Simulation summary

Formula & Symmetry & System & measured & Method & Result \\
\hline
BaMoP2O8 & C2/m & +0.8% biaxial strain in the (001) plane & unstrained BaMoP2O8 (C2/m): volume 14.06 Å³/atom (diffraction) & PBEsol & V/N 14.3 Å³/atom \\
fluorite-type CoSi2 & Fm-3m & -2.25% biaxial strain in the (111) plane, other dimensions held & - & GFN1-xTB (tight binding) & energy relative to the unstrained structure 17.48 meV atom⁻¹; direction-averaged in-plane stress σ$_{ip}$ (positive for tension) -9.882 GPa \\
Ti$_{4}$PtSi$_{3}$ (titanium platinum silicide) & No. 6 & -1.5% uniaxial strain along [001] & - & SevenNet-l3i5 (machine-learned potential) & V/N 15.7 Å³/atom \\
TaNbV$_{2}$O$_{10}$ (tantalum niobium vanadium oxide) & No. 6 & - & - & HSE03 & calculated E$_{g}$^dir 2.931 eV \\
TaMoS$_{4}$ (tantalum molybdenum sulfide) & - & 2D sheet, on the lattice of TaMoSe4 & - & PBE & workfunction 6.05 eV \\
CrSe$_{2}$ (chromium selenide) & No. 164 & - & - & rev-vdW-DF2 & V/N 19.8 Å³/atom \\
CoTe (cobalt telluride) & No. 194 & at 1 GPa & - & WC & average DOS within approximately ±0.2 eV of the Fermi level 0.779 states/eV per atom; average electron speed at the Fermi level 3.773 10⁵ m/s \\
SnGe (tin germanide) & No. 216 & - & - & AM05 & V/N 28.9 Å³/atom \\
In$_{3}$Al$_{3}$N$_{2}$As$_{4}$ & No. 156 & at 1 GPa & - & PBEsol & V/N 20.6 Å³/atom \\
MgZnO$_{2}$ (magnesium zinc oxide) & No. 166 & - & - & PBEsol & a 3.002 Å; c lattice constant 29.35 Å; D$_{calc}$ 5.292 g/cm3; mean nearest-neighbour distance 2.113 Å; minimum first-shell distance around Mg 2.098 Å; distance from magnesium to the furthest atom in its first coordination sphere 2.115 Å \\
Cd2STe & P3m1 & - & - & LDA & V/N 27.8 Å³/atom \\
Ti-Ag-Co-Al compound TiAgCoAl & No. 47 & on the lattice of TiRhCoAl & - & PBEsol & calculated VBM–CBM gap 0.00 eV \\